Simulation summary

Pd3TeS2Se3 (P3m1); rVV10; V/N 21 Å^3/atom
AlSbSiSe (No. 156); MACE-MPA-0+D3(BJ) (machine-learned potential); V/N 27 Å^3/atom
AgAl7 (No. 10); SCAN; V/N 16 Å^3/atom
Ga7P4As3 (No. 160); PET-OMAD-S (machine-learned potential); V/N 21 Å^3/atom
MgZn4S4Se (No. 44); DFT (r2SCAN); V/N 21 Å^3/atom
L10 TiAl; mBEEF; V/N 16 Å^3/atom
TaNbMo (No. 74); r2SCAN+SOC; V/N 18 Å^3/atom
Ba2AlTaO6 (No. 225), at 4 GPa; SevenNet-0 (machine-learned potential); V/N 13 Å^3/atom
LiMgAgTe2 (No. 119); DFT (r2SCAN); V/N 28 Å^3/atom
Hg4Se3S (No. 38), [010] axis strained uniaxially by -1.5%; DFT (PBEsol); V/N 29 Å^3/atom
NbPd (No. 123); DFT (PBEsol); V/N 16 Å^3/atom
La2NiPtBi2 (No. 115); DFT (PBEsol); V/N 26 Å^3/atom
AlPS2Se2 (No. 1); DFT (r2SCAN); V/N 25 Å^3/atom
HgZn3S2Se2 (No. 6); DFT-LDA; V/N 22 Å^3/atom
PdPtAgGa (No. 139), -1% (001) biaxial strain; DFT (PBEsol); V/N 15 Å^3/atom
IrAg2Co3 (No. 10); DFT (PBEsol); V/N 13 Å^3/atom
anatase-type SnO2; hybrid DFT (HSE06); V/N 14 Å^3/atom [measured: SnO2 (P42/mnm): volume 11.92 Å³/atom (diffraction)]
Li3As (No. 225); DFT (PBEsol); V/N 14 Å^3/atom [measured: Li3As (P63/mmc): volume 16.27 Å³/atom (diffraction)]
Ir2Rh2Cu (No. 8), at 20 GPa; HISS; V/N 13 Å^3/atom
SrZrO2Se (P4mm); PET-OMAD-S (machine-learned potential); V/N 19 Å^3/atom
Y2Ni2Ga (No. 71), +0.75% (001) biaxial strain; PET-OMat-S (machine-learned potential); V/N 19 Å^3/atom
Nb11Os (No. 71); hybrid DFT (HSE06); V/N 17 Å^3/atom
Zr2SSeTe2 (P3m1), at 0.5 GPa; rVV10; V/N 28 Å^3/atom
BaLaNO (R3m), +1.5% biaxial strain in the (10-10) plane; TM; V/N 20 Å^3/atom